| formula | symmetry | case | functional | magnetic moment per atom [μB/atom] | observed |
|---|---|---|---|---|---|
| MnNi2 | C2/m | +0.75% uniaxial strain along [010] | N12 | 0.00 | - |
| MgMnMo₂O₈ | P2, No. 3 | (010) biaxial strain, ε = +0.5% | DFT-HSE06 | 0.42 | - |
| rhombohedral CrCl3 | R-3 | - | DFT (LDA) | 0.75 | saturation moment per atom = 0.75 μB (rhombohedral low-temperature phase, in a saturating field, 2 K, magnetization) |
| Zr₂VN₃ | Immm, No. 71 | uniaxially strained by +0.5% along [100] | DFT-PBEsol | 0.19 | - |
| CoIr3 | I4/mmm | - | HISS | 0.71 | - |
| LiVC₂O₆ | R-3, No. 148 | - | WC | 0.20 | - |
| MgAg₂Mn₂O₆ | R-3, No. 148 | - | DFT-PBEsol | 0.55 | - |
| CoPd₅ | Cmmm, No. 65 | - | WC | 0.63 | - |